Calculated properties

G0W0+BSE run on ferroelectric LiNbO₃ (R3c, No. 161), +1.2% uniaxial strain along [0001] finished: ground-state direct-exciton binding energy = 0.721 eV, energy of the lowest optically active exciton = 5.086 eV, RI at 589 nm (incl. excitons) = 2.283 [experiment: unstrained LiNbO3 (R3c): refractive index = 2.2 (average index)]
GGA-PBEsol run on trigonal Ti₃C₂N (P-3m1, No. 164) finished: near-Fermi-level density of states (DOS, window half-width ≈ 0.2 eV) = 0.234 states/eV per atom, Voigt–Reuss–Hill shear modulus = 209.5 GPa, Hill-averaged Young's modulus = 502.6 GPa, elastic modulus C11 = 552.0 GPa, elastic modulus C12 = 143.1 GPa, elastic modulus C13 = 141.8 GPa
HSE run on Zr2PdSi2 (Immm) (remark: without LO-TO splitting) finished: maximum zone-center phonon frequency (no LO-TO splitting) = 439 cm^-1
GGA-PBEsol run on monoclinic ordered Mg₀.₅Hg₀.₅O (C2/c, No. 15) finished: minimum optical phonon frequency ω_min at the Γ point (imaginary modes negative) = 41.04 cm^-1
GGA-PBEsol run on cubic Na₃VO₄ (P-43m, No. 215) finished: ν_H = 0.329, polycrystalline P-wave velocity = 5.510 km s⁻¹, S-wave velocity of the polycrystalline material = 2.784 km s⁻¹, Debye temperature from elastic constants = 378.8 K
r²SCAN run on hexagonal La₃RhAl₃Ge₂ (P-62m, No. 189) finished: intrinsic resistivity at 300 K = 66.2 μΩ·cm
r²SCAN run on orthorhombic Ag₃Sb (Pmmn, No. 59), +2.25% biaxial strain in the (010) plane finished: cell length a = 4.994 Å, b = 5.856 Å, c-axis length = 5.443 Å, crystal density = 9.291 g cm⁻³, mean nearest-neighbour distance = 2.917 Å, distance from silver to the closest atom in its first coordination shell = 2.905 Å [experiment: Ag3Sb (Pmmn): a = 4.85, b = 5.99, c = 5.24 Å (diffraction, on the paper's own axes); unstrained Ag3Sb (dyscrasite, Pmm2): density = 9.75 g/cm³ (calculated from X-ray cell)]
LDA run on CO2 (P42/mnm) (remark: without LO-TO splitting) finished: maximum zone-center phonon frequency (no LO-TO splitting) = 2391 cm^-1 [experiment: CO2 (alpha-CO2 (cubic), Pa-3): highest zone-centre phonon = 2344 cm⁻¹ (film, 65 K, infrared transmission spectroscopy)]
HISS run on Cr2Rh (Fd-3m) finished: calculated energy gap = 0.00 eV
r²SCAN run on monoclinic CdHgZn₂Te₄ (Cm, No. 8) finished: atomic volume = 31.9 Å^3/atom
GGA-PBEsol run on hexagonal ScAu₅ (P-62m, No. 189) finished: intrinsic resistivity at 300 K = 19.2 μΩ·cm
r²SCAN run on rock-salt MgSe (Fm-3m, No. 225), -1% biaxial strain in the (001) plane finished: calculated lowest direct bandgap = 3.496 eV [experiment: unstrained MgSe (zinc blende, F-43m): band gap = 4.05 eV (300 K)]
r²SCAN run on CoSiN2 (P63/mmc) (remark: without LO-TO splitting) finished: maximum zone-center phonon frequency (no LO-TO splitting) = 896 cm^-1
DD-r2SCANH run on trigonal BaMg₅P₄ (P-3m1, No. 164) finished: calculated energy gap = 1.78 eV
LDA run on tetragonal Zr₂Al (I4/mcm, No. 140), on the lattice of Zr2Si finished: near-Fermi-level density of states (DOS, window half-width ≈ 0.2 eV) = 1.038 states/eV per atom
GGA-PBEsol run on triclinic RbCdIrIBr₃Cl₂ (P1, No. 1) finished: static relative permittivity = 6.5
PBEsol+DMFT run on rhombohedral RuSi (R-3m, No. 166) finished: maximum PM-phase persistent d-shell moment = 0.000 μ_B, largest instantaneous d-shell magnetic moment = 1.400 μ_B, quasiparticle mass enhancement = 1.053
SCAN run on purple gold (AuAl₂), -0.5% biaxial strain in the (111) plane finished: near-Fermi-level density of states (DOS, window half-width ≈ 0.2 eV) = 0.289 states/eV per atom, average v_F = 11.37 10⁵ m/s, total energy per atom referenced to zero strain = 0.670 meV/atom, average in-plane normal stress (+ tensile, − compressive) = -1.109 GPa
MACE-MPA-0 (machine-learned potential) run on tetragonal WPd₄ (I4/m, No. 87) finished: Voigt–Reuss–Hill shear modulus = 84.99 GPa, Hill-averaged Young's modulus = 225.0 GPa, elastic modulus C11 = 296.4 GPa, elastic modulus C12 = 148.9 GPa, elastic modulus C13 = 187.2 GPa, elastic modulus C33 = 278.4 GPa
r²SCAN run on orthorhombic SeO₂ (Fdd2, No. 43) (remark: without LO-TO splitting) finished: maximum zone-center phonon frequency (no LO-TO splitting) = 847 cm^-1
GGA-PBEsol run on cubic LaCaAuAg (F-43m, No. 216) finished: intrinsic resistivity at 300 K = 25.9 μΩ·cm
PBE0-1/3 run on LaLuTa2O8 (C2) finished: calculated lowest direct bandgap = 7.471 eV
SevenNet-l3i5 (machine-learned potential) run on hexagonal KGaO₂ (P6₃/mmc, No. 194) finished: Voigt–Reuss–Hill shear modulus = 46.66 GPa, Hill-averaged Young's modulus = 121.6 GPa, elastic modulus C11 = 181.8 GPa, elastic modulus C12 = 105.0 GPa, elastic modulus C13 = 39.08 GPa, elastic modulus C33 = 201.9 GPa
GGA-PBEsol run on Na2AsPS4 (P1), +2% uniaxial strain along [001], other dimensions held finished: static relative permittivity = 8.4